First-principles data

r2SCAN predicts that Zr4CuGe in P4/mcc has a magnetization M of 0.00 μB per atom. PBE0, of the electrons alone, at long wavelengths gives Sr3CaO4 in Pm-3m, cubic an index of refraction of 1.832 and an optical birefringence of 0.000. r²SCAN, against HSE06's band edges gives Na_Cd in beta-CdP2 in P4_32_12, tetragonal an acceptor level above the VBM of 0.20 eV, an energy separation between the deepest defect level and the nearest band edge of 0.20 eV, a defect emission peak energy of 1.88 eV and a classical capture barrier of 13.70 eV. r2SCAN gives Fe3Pt4Ga in Pmmm, orthorhombic a shear elastic modulus of 73 GPa and a Young modulus of 197 GPa. r²SCAN+U gives a (100)-oriented MgNiGeO4 surface in Pnma, orthorhombic an E_surf of 1.22 J/m2. RPBE predicts that a (0001)-oriented Co3Al4 surface in R-3m, rhombohedral has a RPBE adsorption energy of N of 0.01 eV. r²SCAN+U predicts that V_O (q = 0) in Co2P2O7 in P2_1/c, monoclinic (O-rich) has a ΔE_f of 4.24 eV. r²SCAN+rVV10 gives the (101) surface of Sc2Ge2O7 in P21/m an E_surf of 1.11 J/m2. r2SCAN predicts that Y6Zn23 in Fm-3m, cubic has a shear elastic modulus of 49 GPa and a Young modulus of 122 GPa. r2SCAN gives Pd8AgAu2 in C2/m a D_calc of 13.10 g/cm³, an energy relative to the most stable decomposition products of 15 meV per atom, an atomization energy per atom of 3.91 eV per atom and a DOS at the Fermi level of 1.02 per eV per atom. r2SCAN predicts that Li3VO4 in Pmn21 has a calculated bandgap of 4.44 eV. In the lab, it shows an optical gap of 3.87 eV (single crystal, UV-visible transmission edge). r²SCAN+rVV10 gives Sc7Sb2Te2 in Imm2, orthorhombic an atomic volume of 23.6 Å^3/atom.